{"compound": "Ga4AlAs5", "space_group": "I-4m2", "method": "PET-MAD-S 1.6 (machine-learned potential)", "modulus of rigidity (Hill average) [GPa]": 40.27, "E_Hill [GPa]": 99.93, "νH": 0.241, "Vickers hardness predicted by an empirical model [GPa]": 6.081, "longitudinal wave speed cL in a polycrystal [km s⁻¹]": 4.883, "transverse sound velocity vt of the polycrystalline aggregate [km s⁻¹]": 2.853}
{"compound": "inverse perovskite Ti3AlN", "system": "(001)-plane biaxial strain: +0.75%", "method": "MACE-MPA-0 (machine-learned potential)", "strain energy [meV atom⁻¹]": 1.314, "mean biaxial stress (tension positive) [GPa]": 1.971}
{"compound": "fcc Co", "experiment": "saturation moment per atom 1.7 μB (fcc, approximate value)", "method": "GGA-PBEsol", "magnetic moment per atom [Bohr magnetons per atom]": 1.58}
{"compound": "KCuMoN2", "space_group": "P-4m2, tetragonal", "method": "PET-OMat-S (machine-learned potential)", "frequency of the lowest Γ-point optical mode (negative values denote imaginary frequencies) [cm⁻¹]": 45.06}
{"compound": "antiperovskite Ca3SnO", "space_group": "Pm-3m", "experiment": "volume 22.59 Å³/atom (diffraction)", "method": "r2SCAN+rVV10", "cell volume per atom [A^3/atom]": 22.3}
{"compound": "ordered InSb0.5P0.5", "space_group": "P-4m2, tetragonal", "method": "SevenNet-l3i5 (machine-learned potential)", "modulus of rigidity (Hill average) [GPa]": 20.24, "E_Hill [GPa]": 52.69, "elastic constant C11 [GPa]": 72.16, "elastic constant C12 [GPa]": 24.29, "elastic constant C13 [GPa]": 34.39, "elastic constant C33 [GPa]": 69.13}
{"compound": "ordered Mg0.5Zn0.5O", "space_group": "P3m1, trigonal", "system": "(0001)-plane biaxial strain: +1.5%", "method": "LDA", "cell volume per atom [A^3/atom]": 11.5}
{"compound": "EuSm2S4", "space_group": "I-42d, tetragonal", "method": "PBE+U", "remark": "4f levels left out", "theoretical gap between occupied and unoccupied bands at the sampled k-points (may overestimate the band gap, reported as 0 below 0.1 eV) [eV]": 1.35}
{"compound": "GeTe", "space_group": "P6_3/mmc, hexagonal", "method": "rev-vdW-DF2", "energy difference ΔE vs. the rock salt (B1) structure [meV atom⁻¹]": 56.29}
{"compound": "SnGeO4", "space_group": "Cmmm", "system": "+2.4% uniaxial strain along [010], other dimensions held", "method": "rigid-ion Morse (force field)", "strain energy [meV atom⁻¹]": 8.644, "uniaxial stress (tension positive) [GPa]": 10.44}
{"compound": "GeSiS2Se2", "space_group": "C2, monoclinic", "system": "C2 ordered phase, 50% dissimilar pairs", "method": "GGA-PBE", "reciprocal of the direction-averaged inverse hole effective mass [m_e]": 0.541}
{"compound": "AlBNP", "space_group": "P-6m2, hexagonal", "system": "(0001)-plane biaxial strain: +1.5%", "method": "SCAN", "theoretical direct band gap [eV]": 1.075}
{"compound": "ordered In0.4Al0.6N", "space_group": "R-3m, rhombohedral", "system": "(0001)-plane biaxial strain: +2.4%", "method": "LDA", "electron band mass [m_e]": 0.31}
{"compound": "RuCoNiSi6", "space_group": "P3m1, trigonal", "method": "GGA-PBEsol", "cell volume per atom [A^3/atom]": 13.4}
{"compound": "Fe3PtNi8", "space_group": "C2/m", "method": "MACE-MPA-0 (machine-learned potential)", "formation energy [eV atom⁻¹]": -0.11}
{"compound": "Mn3PbSO8", "space_group": "Fdd2, orthorhombic", "method": "PBE+U", "maximum spin magnetic moment on a single atom [μ_B]": 4.540}
{"compound": "polar orthorhombic ZrO2", "method": "GGA-PBE", "remark": "doubtful: it includes the strain energy of another functional's geometry", "structural energy difference relative to the P21/c form [meV atom⁻¹]": 21.89}
{"compound": "MgZn2O3", "space_group": "P3m1, trigonal", "system": "+2.4% biaxial (0001) strain at constant perpendicular cell length", "experiment": "MgZn2O3 (alloy, P63mc): band gap 3.99 eV (film, optical transmission)", "method": "GGA-PBEsol", "theoretical direct band gap [eV]": 1.091}
{"compound": "α-WO3", "space_group": "P4/nmm, tetragonal", "system": "(100)-plane biaxial strain: -1%", "experiment": "unstrained WO3 (P21/c): electron mass 0.9 m_e (298 K, approximate value)", "method": "GGA-PBEsol", "remark": "doubtful", "electron band mass [m_e]": 0.24}
{"compound": "cubic NbC", "experiment": "volume 11.16 Å³/atom (diffraction)", "method": "PET-OMAD-S (machine-learned potential)", "cell volume per atom [A^3/atom]": 11.0}
{"compound": "ordered Al0.5In0.5Sb", "space_group": "P-4m2, tetragonal", "system": "ε_[001] = -0.75%, uniaxial", "method": "LDA", "frequency of the lowest Γ-point optical mode (negative values denote imaginary frequencies) [cm⁻¹]": 47.75}
{"compound": "CuSnO2", "system": "isolated sheet, uniaxially strained by +2% along a shortest lattice vector", "method": "r²SCAN", "remark": "doubtful", "density of states N(E) averaged over approximately EF ± 0.2 eV [states/eV per atom]": 0.212}
{"compound": "Li8HfO6", "space_group": "R-3, rhombohedral", "system": "(0001)-plane biaxial strain: +1.2%", "method": "r²SCAN", "reciprocal of the direction-averaged inverse hole effective mass [m_e]": 1.291}
{"compound": "BaSc2SnO6", "space_group": "R32, rhombohedral", "method": "LDA", "theoretical direct band gap [eV]": 1.267}